We ran MACE-MPA-0 (machine-learned potential) on the (100) MnP-type NiSi surface (slab thickness = 7.7 Å) and found that its surface formation energy is 2.0 J m-2. When SnSiO4 (Pc) is calculated with MACE-MPA-0+D3(BJ) (machine-learned potential), the G_VRH is 14.72 GPa, the E_Hill is 33.93 GPa, the ν_H is 0.153, the polycrystalline longitudinal sound velocity is 3.254 km s⁻¹, the polycrystalline shear wave velocity is 2.083 km s⁻¹ and the Θ_D (elastic) is 263.9 K. When the (11-20) surface of Zn2SSe (R3m) (3.9 Å film) is calculated with DFT (PBEsol), the VBM depth below vacuum is 5.9 eV. When substitutional P on the Sn site in shandite-type Co3InS2Sn (1 in every 4 substituted) is calculated with DFT (PBEsol), the length of lattice vector a is 5.158 Å, the lattice parameter c is 13.45 Å, the average nearest-neighbor distance at the 6-coordinate dopant site is 2.431 Å and the atomic volume change ΔΩ/Ω_0 is -1.804 %. We ran revTPSS on M-YTaO4 (C2/c) (remark: doubtful: it includes the strain energy of another functional's geometry) and found that its formation energy is -3.3 eV/atom. As measured, it has a formation enthalpy of -2067 kJ/mol (powder, 298 K, oxide melt solution calorimetry). When N2TiW (Imm2) is calculated with LAK, the theoretical band gap E_g is 0.0 eV. We ran HSE06@PBE on anatase-type ZrO2 (I41/amd) and found that its theoretical E_g (direct) is 6.146 eV. When ZrO2 (monoclinic, P21/c) is measured, the smallest direct gap is 5.3 eV (electron energy loss spectroscopy). When a two-dimensional (2D) nanosheet of Bi3SbSe2Te4 is calculated with HSEsol (remark: doubtful), the electron affinity χ is 4.5 eV. We ran DFT (PBE) on the (110) surface of NiIn4 (Ccce) (10.9 Å film) (remark: doubtful: it includes the strain energy of another functional's geometry) and found that its surface formation energy is 0.7 J m-2. When the (11-20) Ge2S3Sn surface (P3m1) (slab thickness = 7.7 Å) is calculated with hybrid DFT (HSE06), the theoretical E_g (direct) is 1.454 eV. We ran rev-vdW-DF2 on a sheet of WMoSe2Te2 (Pm) (3 layers) (remark: doubtful) and found that its VBM depth below vacuum is 5.1 eV. When a neutral O vacancy (next to 2 Hf and 1 V) in Hf2O8TiV (P2/m) (24 atoms per supercell) is calculated with DFT (PBEsol), the N(E) within ~0.4 eV of E_F is 0.316 states/eV per atom, the near-E_F spin polarization is 84.21 %, the M_tot per cell is 4 μB and the largest single-site spin moment (m_max) is 1.255 μB.